CuBeS₂ (P-4m2, no. 115) was studied in the RPA on formation and cohesion (on PBEsol's orbitals), where its formation energy by the RPA equals -0.71 eV per atom and its cohesive energy by the RPA equals 3.65 eV per atom.
Within HSEsol, InAlSnCl₆ (Pna2₁, no. 33) is found to have a calculated band gap of 4.15 eV.
Within PBE, YPtBi (F-43m) is found to have a density of 10.66 g/cm³, an energy above competing phases of -160 meV/atom, a cohesive energy of 5.13 eV/atom and a states at Fermi level of 0.03 per eV per atom.
Tl₂MgThS₄ (C2/c, no. 15) was studied in r²SCAN+rVV10, where its density equals 6.44 g/cm³, its energy above competing phases equals 56 meV/atom and its cohesive energy equals 4.57 eV/atom.
Within r²SCAN+U+rVV10, TlFeCl₄ (P2₁/m, no. 11) is found to have a net magnetic moment of 0.00 μB/atom.
Within r²SCAN+U, CsCr2F5 (Cmmm) is found to have a density of 4.43 g/cm³.
Within r²SCAN+rVV10, chalcopyrite lithium indium telluride (I-42d, no. 122) is found to have a density of 4.79 g/cm³, an energy above competing phases of -31 meV/atom and a cohesive energy of 3.07 eV/atom. As measured, it has a density of 4.87 g/cm³ (tetragonal).
CaSnSiO₅ (C2/c, no. 15) was studied in PBE, where its volume equals 12.7 Å³/atom. Measurements on it find a volume of 12.17 Å³/atom (diffraction).
ErRhIn (P-62m, no. 189) was studied in PBE, where its volume equals 21.1 Å³/atom. When it is measured, the volume is 20.59 Å³/atom (diffraction).
Tl3BaCl5 (I4/mmm) was studied in an optimally tuned hybrid (PBE-based, with a spin-orbit correction), where its calculated excess of the least direct gap over the band gap, by the optimally tuned hybrid equals 0.13 eV.
Within r2SCAN, LiY2Tl (Fm-3m) is found to have a net magnetic moment of 0.11 μB/atom.
Within r2SCAN, Sc₅Ga₃ (R-3m, no. 166) is found to have a density of 4.44 g/cm³, an energy above competing phases of 104 meV/atom, a cohesive energy of 4.08 eV/atom and a states at Fermi level of 0.81 per eV per atom.
Within r2SCAN, lanthanum diphosphide (Pnma, no. 62) is found to have a density of 4.90 g/cm³, an energy above competing phases of 123 meV/atom, a cohesive energy of 4.72 eV/atom and a states at Fermi level of 0.25 per eV per atom. In experiments on LaP2 (high-temperature LaAs2 type, Cc), the density is 4.86 g/cm³ (single crystal).
Within r²SCAN+rVV10, TiOsP (Pnma, no. 62) is found to have a formation energy of -0.94 eV/atom.
double perovskite Sr₂MgOsO₆ was studied in r2SCAN, where its volume equals 12.2 Å³/atom.
Ca₄HgO₅ (C2, no. 5) was studied in r2SCAN, where its volume equals 14.4 Å³/atom.
Bi₃Ni₄S₃ (P2₁/m, no. 11) was studied in r²SCAN+rVV10, where its net magnetic moment equals 0.00 μB/atom.
Within r2SCAN, Ca₂MgPd₂ (Immm, no. 71) is found to have a volume of 22.6 Å³/atom.
TiVCl₂F₄ (P1, no. 1) was studied in r²SCAN+U, where its volume equals 15.8 Å³/atom.
K₂Cu₂ThS₄ (C2/m, no. 12) (element: K) was studied in PET-MAD, harmonic, on a structure that the potential relaxed and DFT didn't, where its root-mean-square displacement of K along one axis at 298 K by a learned potential equals 0.141 Å.
CaCoN (P4₂/mmc, no. 131) (transition: Néel) was studied in r²SCAN linear response, where its Curie-Weiss temperature by linear response equals -733 K, its magnon bandwidth by linear response equals 523 meV and its magnon speed by linear response equals 183.7 km/s.
Within r2SCAN, yttrium fluoride (I-4, no. 82) is found to have a calculated least direct gap of 8.16 eV.
CsRuO₃ (P6₃/mmc, no. 194) was studied in r2SCAN, where its density equals 5.01 g/cm³ and its cohesive energy equals 4.38 eV/atom.
CeGa (Cmcm) was studied in PBE, where its largest atomic moment equals 0.79 μB, its magnetisation equals 0.24 T, its size of the spin polarisation at Fermi level equals 82 % and its lead of parallel spins over the best other order equals 3 meV per magnetic atom.
V3Cr3BP2 (P-62m) was studied in r2SCAN, where its largest atomic moment equals 0.19 μB, its magnetisation equals 0.01 T and its size of the spin polarisation at Fermi level equals 30 %.
LiBePO4 (I-4) was studied in r²SCAN0, where its formation energy equals -2.75 eV/atom.
TlSO₃Cl (P2₁/m, no. 11) was studied in HSE06, where its calculated band gap equals 5.22 eV.
Within HSE06, T-yttrium tantalate is found to have a calculated band gap of 6.07 eV. Experiment gives YTaO4 (phase not stated) an optical gap of 5.1 eV (absorbance spectrum).
Sc3Ni3AsP2 (P-62m) was studied in PBE, where its net magnetic moment equals 0.00 μB/atom.
Ba₂Pt (P-3m1, no. 164) was studied in r²SCAN+rVV10, where its volume equals 44.6 Å³/atom.
HeCoF₃ (P4/mbm, no. 127) (transition: Néel) was studied in r²SCAN+U fit to orders, Monte Carlo, where its Néel temperature by the fit to orders equals 567 K.
aluminium sulfide (P3m1, no. 156) was studied in r2SCAN, where its density equals 2.48 g/cm³ and its cohesive energy equals 4.44 eV/atom. Experiment gives Al2S3 (P61) a cohesive energy of 4.59 eV per atom (heats of formation). Experiment gives Al2S3 (wurtzite, P63mc) a density of 2.55 g/cm³.